Calculated properties

Measurements on Ag2O10UW2 (Pnma) find a volume of 13.56 Å³/atom (diffraction). r2SCAN meta-GGA predicts that Ag2O10UW2 (Pnma) has an average volume per atom of 13 Å³ per atom.

r2SCAN meta-GGA predicts that Y4CoRh3 (P4/mmm) has an average volume per atom of 20 Å³ per atom.

r2SCAN meta-GGA predicts that TiAgAl6 (P-6m2) has an average volume per atom of 16 Å³ per atom.

r2SCAN meta-GGA predicts that Co2HfSc (Fm-3m) has an average volume per atom of 16 Å³ per atom.

r2SCAN+rVV10 gives CsLiCd2Br6 (C2/c) an average volume per atom of 33 Å³ per atom.

r2SCAN meta-GGA predicts that Co4Hf2ScSi4 (Immm) has an average volume per atom of 14 Å³ per atom.

r2SCAN meta-GGA gives Cu6Pd2Pt (C2/m) an average volume per atom of 13 Å³ per atom.

r2SCAN meta-GGA predicts that Au2SnSr (Pnma) has an average volume per atom of 25 Å³ per atom.

r2SCAN meta-GGA gives IrMn2 (Pnma) an average volume per atom of 14 Å³ per atom.

r2SCAN meta-GGA gives C3Hf2Mo2 (C2/m) an average volume per atom of 13 Å³ per atom.

r2SCAN meta-GGA gives Sc5Ni4Si6 (Immm) an average volume per atom of 15 Å³ per atom.

r2SCAN+rVV10 gives Pb2Se8Zr3 (C2/m) an average volume per atom of 28 Å³ per atom.